Computed values

Q: What does r2SCAN meta-GGA give for triclinic Mg3In2Sn6 (space group P-1)?
A: The stiffness coefficient c11 is 58.8 GPa, the stiffness coefficient c12 is 42.9 GPa, the stiffness coefficient c13 is 36.0 GPa, the stiffness coefficient c22 is 49.9 GPa, the stiffness coefficient c23 is 36.2 GPa and the stiffness coefficient c33 is 54.3 GPa.

Q: What does r2SCAN meta-GGA give for tetragonal Y2Ir3PdSi4 (space group P-4m2)?
A: The Y 4d PDOS per atom integrated over occupied states is 2.1, the Y 4d-band center vs. EF (occupied states) is -2.91 eV, the Ir 5d PDOS per atom integrated over occupied states is 8.1, the Ir 5d-band center vs. EF (occupied states) is -3.49 eV, the Pd 4d PDOS per atom integrated over occupied states is 9.2 and the Pd 4d-band center vs. EF (occupied states) is -4.33 eV.

Q: What does r2SCAN meta-GGA give for hexagonal Tm5Ge3C (space group P63/mcm)?
A: The Tm 5d PDOS per atom integrated over occupied states is 2.0, the Ge 4s PDOS per atom integrated over occupied states is 1.4, the Ge 4s-band center vs. EF (occupied states) is -8.25 eV, the Ge 4p PDOS per atom integrated over occupied states is 3.2, the Ge 4p-band center vs. EF (occupied states) is -2.00 eV and the C 2p PDOS per atom integrated over occupied states is 3.3.

Task: estimate the r2SCAN meta-GGA result for monoclinic YIrF7 (space group P21/c).
Answer: bulk modulus B0 55 GPa

Q: What does r2SCAN meta-GGA give for monoclinic La2Ni5B4 (space group C2/m)?
A: The volume-specific absorption cross-section σ_abs/V of a small sphere in H₂O (400–700 nm) is 16 μm²/μm³ and the volume-specific absorption cross-section σ_abs/V of a small sphere in H₂O (700–1350 nm) is 5.1 μm²/μm³.

Task: estimate the r2SCAN meta-GGA result for monoclinic ScMg2Ag8 (space group C2/m).
Answer: DOS at EF 0.31 per eV per atom

Task: estimate the r2SCAN meta-GGA result for PaZr4S8 (space group R-3m).
Answer: Pa atomic magnetic moment μ(Pa) 0.31 Bohr magnetons

Task: estimate the r2SCAN meta-GGA result for orthorhombic In5Bi (space group Cmmm).
Answer: Bi 6p PDOS per atom integrated over occupied states 3.0 and Bi 6p-band center vs. EF (occupied states) -2.77 eV

Task: estimate the r2SCAN meta-GGA result for Ni2Rh3Pt4 (space group C2/m).
Answer: Ni-site μ_spin magnitude (incl. SOC) 1.00 Bohr magnetons, Pt-site μ_spin magnitude (incl. SOC) 0.31 Bohr magnetons and total spin moment (SOC included) 5.22 μB per formula unit

Task: estimate the r²SCAN+rVV10 result for monoclinic C7H11NO7 (space group P21).
Answer: bulk modulus B0 20 GPa

Q: What does r²SCAN+U give for α-CaCr2O4?
A: The mean Bader effective charge QB of Ca is 1.61 e, the mean Bader effective charge QB of Cr is 1.82 e and the mean Bader effective charge QB of O is -1.31 e.

Q: What does r2SCAN meta-GGA give for monoclinic Au4ZnIn (space group P21/m)?
A: The principal component of the electric field gradient at the zinc site is -3.67 ×10²¹ V/m², the EFG asymmetry (Zn) is 0.98, the modulus of the zinc nuclear quadrupole coupling e²Qq/h is 10.8 MHz, the highest ν_NQR(Zn) is 2.88 MHz, the principal component of the electric field gradient at the indium site is 4.12 ×10²¹ V/m² and the EFG asymmetry (In) is 0.53.

Task: estimate the r2SCAN meta-GGA result for tetragonal Sc2RuGe (space group P4/mmm).
Answer: real permittivity ε′ at 633 nm -2.9 and imaginary part of the dielectric function at 633 nm 23

Q: What does r2SCAN meta-GGA give for triclinic La2SiO4(CN2) (space group P-1)?
A: The C 2p PDOS per atom integrated over occupied states is 1.9, the occupied C 2p band center relative to the valence band maximum is -4.47 eV, the O 2p PDOS per atom integrated over occupied states is 4.9, the occupied O 2p band center relative to the valence band maximum is -3.01 eV, the N 2p PDOS per atom integrated over occupied states is 3.8 and the occupied N 2p band center relative to the valence band maximum is -2.76 eV.

Q: What does r2SCAN meta-GGA give for cubic Cs2SrPbF6 (space group Fm-3m)?
A: The atomic volume is 22 Å³/atom.

Q: What does r2SCAN meta-GGA give for VCoIrGa (space group F-43m)?
A: The atomic volume is 13 Å³/atom.

Task: estimate the r²SCAN+rVV10 result for RbCeCdS3 (space group Cmcm).
Answer: closest Cd–S contact distance 2.48 Å, closest Ce–S contact distance 2.87 Å and closest Rb–S contact distance 3.35 Å

Q: What does r²SCAN shifted to the HSE06 gap give for monoclinic YCuF5 (space group C2/c)?
A: The direct optical absorption onset E_onset at 1 μm⁻¹ is 5.08 eV, the theoretical absorption threshold measured from the band-gap energy is 0.03 eV, the direct optical absorption onset E_onset at 10 μm⁻¹ is 5.84 eV, the 589 nm absorption coefficient due to k-conserving transitions is 0.00 per μm and the ideal solar cell efficiency for a 0.5 μm thick absorber with direct absorption only is 0.0 %.

Q: What does r2SCAN meta-GGA give for monoclinic Ag2SO3 (space group P21/c)?
A: The stiffness coefficient c46 is 1.1 GPa.

Q: What does r2SCAN meta-GGA give for tetragonal YFeRuP2 (space group I-4m2)?
A: The average interband contribution to Im(ε) in the 800–2500 nm range is 24.

Q: What does r2SCAN meta-GGA give for hexagonal Zr5Sn3Te (space group P63/mcm)?
A: The interband imaginary permittivity ε″ at 0.5 eV is 66, the interband imaginary permittivity ε″ at 0.75 eV is 54, the interband imaginary permittivity ε″ at 1 eV is 36, the interband imaginary permittivity ε″ at 1.25 eV is 26, the interband imaginary permittivity ε″ at 1.5 eV is 20 and the interband imaginary permittivity ε″ at 2 eV is 16.

Task: estimate the r2SCAN meta-GGA result for PtSi (space group P4/nmm).
Answer: enthalpy of formation -0.6 eV per atom
Measurements on PtSi (Pnma) find a formation enthalpy of -120 kJ/mol (298.15 K).

Q: What does r²SCAN shifted to the HSE06 gap give for monoclinic Li2MgPdO4 (space group P2/m)?
A: The theoretical absorption threshold measured from the band-gap energy is 0.38 eV, the direct optical absorption onset E_onset at 10 μm⁻¹ is 3.46 eV, the 589 nm absorption coefficient due to k-conserving transitions is 0.00 per μm and the ideal solar cell efficiency for a 0.5 μm thick absorber with direct absorption only is 4.6 %.

Task: estimate the r2SCAN meta-GGA result for monoclinic Li6Mg3Zn (space group P21/m).
Answer: mean Bader effective charge QB of Li 0.83 e, mean Bader effective charge QB of Mg -0.95 e and mean Bader effective charge QB of Zn -2.15 e

Q: What does r2SCAN meta-GGA give for tetragonal Na3AgCl4 (space group I4/mmm)?
A: The principal component of the electric field gradient at the silver site is -0.47 ×10²¹ V/m² and the EFG asymmetry (Ag) is 0.00.

Task: estimate the r2SCAN meta-GGA result for orthorhombic Y3PdCu3 (space group Imm2).
Answer: mean Y Bader volume 17.2 Å3, mean Pd Bader volume 24.6 Å3 and mean Cu Bader volume 23.1 Å3

Q: What does r²SCAN+rVV10 shifted to the HSE06 gap give for C6H8Cl3NO (space group P21/c)?
A: The refractive index for 589 nm light polarised at an angle of 7° to the a-axis is 1.63, the nb(589 nm) is 1.81 and the index of refraction at 589 nm almost perpendicular to the ab-plane is 1.84.

Q: What does r2SCAN meta-GGA give for Y3Cu8Zn (space group R3m)?
A: The nearest-neighbour spacing d(Cu–Cu) is 2.49 Å, the closest Cu–Zn contact distance is 2.83 Å and the closest Y–Cu contact distance is 2.85 Å.

Q: What does r2SCAN meta-GGA give for monoclinic Ba6MgIn2 (space group C2/m)?
A: The Drude plasma frequency is 1.26 eV, the RMS Fermi velocity is 2.69 ×10⁵ m/s, the ρ·λ is 89.8 ×10⁻¹⁶ Ω m², the minimum unscreened plasma frequency is 1.06 eV, the maximum plasma energy ħω_p is 1.42 eV and the product of resistivity and electron mean free path along the most favourable axis is 72.2 ×10⁻¹⁶ Ω m².

Q: What does r²SCAN+U shifted to the HSE06 gap give for tetragonal CrTiF6 (space group I4/mmm)?
A: The n(E ⊥ c) at 589 nm is 1.71 and the refractive index n in the crystallographic c direction at λ = 589 nm is 1.73.

Task: estimate the r²SCAN+U result for monoclinic Np2O2Cl5 (space group C2/m).
Answer: total magnetic moment per atom 0.6 Bohr magnetons per atom

Q: What does r2SCAN meta-GGA give for TaRh3Ga2 (space group P4/mmm) (remark: metallic, and in good metals electrons carry most of the heat)?
A: The ratio of bulk to shear moduli (K/G) is 2.21, the longitudinal speed of sound is 5.51 km/s, the transverse elastic wave velocity vt is 2.93 km/s, the mean acoustic wave velocity is 3.27 km/s, the Debye temperature TD is 403 K and the κph,min is 1.1 W m⁻¹ K⁻¹.